crystal; symmetry; measured; method; volume [Å³/atom]
Ir3O8W; P2/m; -; DFT-r2SCAN; 11.0
Rb; Im-3m; volume = 88.14 Å³/atom (77 K, diffraction); r2SCAN+SOC; 94.6